formula, symmetry, functional, result, measured
La2CoSiO6, P4/mmm, MACE-MPA-0 (machine-learned potential), G_VRH 69.26 GPa; E_VRH 181.9 GPa; C11 249.3 GPa; C12 113.8 GPa; C13 117.3 GPa; C33 268.1 GPa, -
face-centered cubic elemental ruthenium, -, EAM (force field), G_VRH 208.8 GPa; E_VRH 516.2 GPa; total energy relative to the hexagonal close-packed (A3) phase 152.2 meV per atom; Poisson's ratio (Hill) 0.236; longitudinal wave velocity of the polycrystalline aggregate 7.178 km/s; S-wave velocity of the polycrystalline material 4.220 km/s, "Ru (P63/mmc): longitudinal speed of sound 6.78 km/s (single crystal, 295 K); Ru (hcp, P63/mmc): shear modulus 170 GPa (298 K, annealed), Young's modulus 432 GPa, Poisson's ratio 0.25 (298 K, annealed), transverse speed of sound 3740 m/s"